Simulation summary

Pb4TeSe3 (Pm-3m), neutral Te vacancy defect (VTe), 32-atom simulation cell by GGA-PBEsol => average displacement of first-nearest-neighbor atoms away from the defect site -0.162 Å, maximum atomic displacement in the host lattice 0.162 Å
Sn4Se7S (R3m) by PET-MAD-S 1.6 (machine-learned potential) => polycrystalline transverse sound velocity 2.042 km s⁻¹, θD^el 226.4 K
vanadium(IV) sulfide (P-3m1) by r2SCAN+D3(BJ) => average volume per atom 17 A^3/atom
elemental silicon, neutral single vacancy (VSi), supercell size: 32 atoms, reference: pure elements by GGA-PBE => ΔEf 3.8 eV [expt.: Si (diamond, Fd-3m): vacancy formation energy 3.85 eV]
PbSb2O6-type strontium metaantimonate, neutral Sr self-interstitial (Sr_i), 27-atom simulation cell by GGA-PBE => maximum atomic displacement in the host lattice 0.406 Å
α-molybdic anhydride (Pnma), 2D form, layer count 1 by r2SCAN+rVV10 => ionisation energy 8.9 eV [expt.: MoO3 (Pnma): ionisation energy 9.5 eV]
bct indium metal by PET-OMAD-S (machine-learned potential) (remark: doubtful: it relaxed to a cell whose proportions differ from the given one's by over 8%) => average volume per atom 26 A^3/atom [expt.: volume 26.02 Å³/atom (diffraction)]
HfTi3Si3Ge (Pm), Ta-on-Ti substitution (TaTi) (site 3 of 3), sublattice concentration 1/12 by MACE-MPA-0 (machine-learned potential) => energy of substitution 0.5 eV